Calculated properties

Compound & Space group & experiment & Method & Calculated band gap [eV] \\
\hline
LaRhTeO6 & P-31c & - & DD-RSH-CAM with spin-orbit coupling & 5.65 \\
ZrV3O9 & C2/c & - & HSE06 & 1.15 \\
orthorhombic cadmium selenate (CdSeO$_4$) & No. 31 & - & r²SCAN+rVV10 & 2.94 \\
monoclinic InSbS$_4$ & No. 10 & - & HSEsol & 1.19 \\
monoclinic Sr$_4$CaO$_5$ & No. 12 & - & r²SCAN0 & 5.92 \\
orthorhombic cadmium orthosilicate (Cd$_2$SiO$_4$) & No. 62 & - & HSE06 & 3.35 \\
cubic MgZn$_3$Te$_4$ & No. 215 & MgZn3Te4 (alloy, F-43m): band gap = 2.4 eV (UV-vis-NIR transmittance) & DD-r²SCANH with spin-orbit coupling & 2.43 \\
EuB2S4 & P21/c & - & HSE06 & 2.92 \\